LiF | MACE-MPA-0+D3(BJ) (machine-learned potential) | longitudinal acoustic velocity (polycrystalline average) 7.514 km/s | transverse elastic wave velocity in the polycrystal 4.641 km/s | ΘD (elastic) 755.8 K [measured: longitudinal speed of sound 7.2 km/s (298 K), transverse speed of sound 4.285 km/s (rock salt, 297 K, adiabatic, Hill average from single-crystal constants, resonance), Debye temperature 730 K (calorimetric, near 0 K, from T^3 law)]
diamond-cubic Ge [Fd-3m], at 1.5 GPa | PBE | V/N 23.6 A^3/atom [measured: Ge (Fd-3m) at ambient pressure: volume 22.64 Å³/atom (298 K, diffraction)]
HfVN2 [P-6m2, No. 187] | SevenNet-0 (machine-learned potential) | lowest zone-center optical phonon frequency (negative if imaginary) 104.6 1/cm
MoW6Co [P-6m2, No. 187] | MACE-MPA-0 (machine-learned potential) | lowest zone-center optical phonon frequency (negative if imaginary) -51.53 1/cm
Mn3Co3Pt2 [P4mm], +2% biaxial strain in the (001) plane | PBEsol (remark: not the ground state) | average DOS within approximately ±0.2 eV of the Fermi level 0.986 states/eV per atom | DOS spin polarization near EF -37.53 % | maximum local spin moment 3.494 Bohr magnetons
pyrochlore Lu2Ti2O7, external pressure of 8 GPa | HSE03 | calculated direct band gap 3.999 eV
ordered In0.5Ga0.5N [Cm, No. 8], [100], [010] shear strain component = +3.6% | GFN1-xTB (tight binding) | energy relative to the unstrained structure 2.014 meV per atom | shear stress 1.201 GPa
BeCd3Zn2S6 [P3m1] | HSE06@PBE | calculated VBM–CBM gap 2.48 eV